Computed values

hybrid DFT (HSE06) gives Ga1 O2 S1 Zr4 [P-6m2] (at the lattice parameters of Zr4GaN2S) a calculated energy band gap of 0.0 eV.

DD-RSH-CAM gives Br1 Cl1 Pb1 [P21/m] a calculated energy band gap of 4.6 eV.

DFT (r2SCAN) gives the cesium thallium bromide Cs4TlBr5 [I4] a calculated energy band gap of 4.3 eV.

hybrid DFT (HSE06) predicts that As4 Cd1 In2 Si1 [I-42m] has a calculated energy band gap of 0.9 eV.

evGW@r2SCAN gives RbC2N2Br [C2/m] (-1.5% biaxial strain in the (001) plane) a calculated energy band gap of 9.3 eV.

hybrid DFT (HSE06) predicts that the cesium strontium bismuth bromide CsSrBiBr6 [P312] ((11-20) biaxial strain, ε∥ = +1.6%, ε⊥ = 0) has a calculated energy band gap of 4.5 eV.

DFT-PBEsol gives the W-Mo-Ru-Ag compound WMoRu3Ag3 [Amm2] a calculated energy band gap of 0.0 eV.

DFT (LDA) gives O5 Se1 Sr1 Zn1 [C2/c] (at the lattice parameters of SrZnTeO5) a calculated energy band gap of 0.3 eV.

hybrid DFT (HSE06) gives RhAsSe [P213] a calculated energy band gap of 1.5 eV.

HSEsol predicts that the Li-Tl compound Li3Tl [Fm-3m] (pressurized to 3 GPa) has a calculated energy band gap of 0.0 eV.

Measurements on GaAl3N4 (alloy, P63mc) find a band gap of 5.2 eV (film, doped, 295 K, photoluminescence). DSH predicts that GaAl3N4 [Pmn21] has a calculated energy band gap of 5.7 eV.

HISS predicts that the Ti-Ru-Ga compound TiRuGa [P-62m] has a calculated energy band gap of 0.0 eV.